{"compound": "CeLaBr₆", "space_group": "P6̄, No. 174", "system": "-1% uniaxial strain along [11-20]", "method": "PET-OMat-S (machine-learned potential)", "mean atomic volume [Å³ per atom]": 32}
{"compound": "Sn₂GeSi", "space_group": "P3m1, No. 156", "method": "PET-MAD-S 1.6 (machine-learned potential)", "mean atomic volume [Å³ per atom]": 28}
{"compound": "Li2VAlO4", "space_group": "P2/m", "method": "GGA-PBE", "magnetic moment [μB/atom]": 0.2}
{"compound": "cesium strontium iodide (CsSrI₃)", "space_group": "Pm3̄m, No. 221", "method": "GGA-PBE", "remark": "without LO-TO splitting", "maximum zone-center phonon frequency (no LO-TO splitting) [cm⁻¹]": 129}
{"compound": "Hf₂SSe₃", "system": "two-dimensional structure", "method": "r²SCAN", "theoretical band gap [eV]": 1.1}
{"compound": "ferroelectric LN", "space_group": "R3c, No. 161", "system": "+2.4% biaxial strain in the (10-10) plane", "method": "GGA-PBEsol", "cell parameter along the c axis [Å]": 14.15, "crystallographic density D_x [g cm⁻³]": 4.521, "average nearest-neighbor distance [Å]": 1.918, "shortest bond length from O to its first coordination sphere [Å]": 1.868, "distance from oxygen to the furthest atom in its first coordination sphere [Å]": 2.302, "strain perpendicular to the (101̄0) plane [%]": -1.432, "measured": "unstrained LiNbO3 (trigonal 3m, R3c): density 4.64 g/cm³ (single crystal); unstrained LiNbO3 (trigonal R3c): a = 5.147, c = 13.856 Å (298 K)"}
{"compound": "GeAsSe", "system": "sheet", "method": "HSE06@PBE", "conduction band minimum below the vacuum level [eV]": 3.6}
{"compound": "Sn₂Al₂FeMn", "space_group": "P4̄m2, No. 115", "system": "-1.2% biaxial strain in the (001) plane", "method": "GGA-PBEsol", "theoretical band gap [eV]": 0.0}
{"compound": "HfZr3S8", "space_group": "P4/mmm", "method": "GGA-PBEsol", "theoretical band gap [eV]": 0.0}
{"compound": "Nb₃TaN₄", "space_group": "Pmm2, No. 25", "method": "PET-OMat-S (machine-learned potential)", "lowest optical-branch frequency at the BZ center (negative for an imaginary mode) [cm⁻¹]": 171.2}
{"compound": "AuLiB₂Si₂", "space_group": "P3̄m1, No. 164", "method": "GGA-PBEsol", "mean density of states in a window of roughly ±0.2 eV centred on E_F [states/eV per atom]": 0.158}
{"compound": "GaSc₃N₄", "space_group": "P4/mmm, No. 123", "system": "on the lattice of Sc3InN4", "method": "GGA-PBEsol", "average nearest-neighbor distance [Å]": 2.223, "average distance from the Ga site to its 6 nearest neighbors [Å]": 2.243}
{"compound": "GaInS₃", "space_group": "C2/m, No. 12", "system": "+0.5% biaxial strain in the (001) plane", "method": "GGA-PBEsol", "theoretical band gap [eV]": 0.6, "measured": "unstrained GaInS3 (P61): band gap 2.73 eV (imaging spectroscopic ellipsometry)"}
{"compound": "In₂Sb₄Te₉", "system": "two-dimensional structure", "method": "GGA-PBEsol", "ionization potential [eV]": 4.9}
{"compound": "Hf₃SnO₈", "space_group": "P3m1, No. 156", "system": "+1.6% biaxial strain in the (0001) plane", "method": "LDA", "mean atomic volume [Å³ per atom]": 29}
{"compound": "PdNiAs", "space_group": "P6̄2m, No. 189", "method": "GGA-PBE", "mean atomic volume [Å³ per atom]": 14}
{"compound": "GaInSSe", "space_group": "P3m1, No. 156", "method": "MACE-MPA-0+D3(BJ) (machine-learned potential)", "remark": "without LO-TO splitting", "maximum zone-center phonon frequency (no LO-TO splitting) [cm⁻¹]": 301}
{"compound": "In2AlSb3", "space_group": "P3m1", "method": "GGA-PBEsol", "unit cell dimension a [Å]": 4.529, "cell parameter along the c axis [Å]": 11.06, "crystallographic density D_x [g cm⁻³]": 5.254, "average nearest-neighbor distance [Å]": 2.741}
{"compound": "Mg₃Cd₂S₃Se₂", "space_group": "R3m, No. 160", "method": "MACE-MPA-0 (machine-learned potential)", "elastic tensor component C44 [GPa]": 13.86}
{"compound": "germanium(IV) sulfide (GeS₂)", "space_group": "P4₂/nmc, No. 137", "system": "-3% biaxial strain in the (001) plane", "method": "HSE06@PBE", "theoretical band gap [eV]": 2.4, "measured": "unstrained GeS2 (phase not stated): band gap 3.4 eV"}
{"compound": "bismuth monobromide (BiBr)", "space_group": "C2/m, No. 12", "method": "LDA", "remark": "without LO-TO splitting", "maximum zone-center phonon frequency (no LO-TO splitting) [cm⁻¹]": 154}
{"compound": "PbSi₂", "space_group": "C2/m, No. 12", "system": "on the lattice of SnSi2", "method": "LDA", "remark": "doubtful", "mean density of states in a window of roughly ±0.2 eV centred on E_F [states/eV per atom]": 0.036}
{"compound": "GeSn₃O₈", "space_group": "P4̄m2, No. 115", "method": "PET-OMat-S (machine-learned potential)", "incompressibility [GPa]": 143}
{"compound": "HgIr₄Mn₂Ge", "space_group": "R3̄m, No. 166", "system": "+3% biaxial strain in the (0001) plane", "method": "GGA-PBE", "unit cell dimension a [Å]": 4.510, "cell parameter along the c axis [Å]": 21.18, "crystallographic density D_x [g cm⁻³]": 15.38, "average nearest-neighbor distance [Å]": 2.558, "shortest bond length from Mn to its first coordination sphere [Å]": 2.582, "distance from manganese to the furthest atom in its first coordination sphere [Å]": 3.191}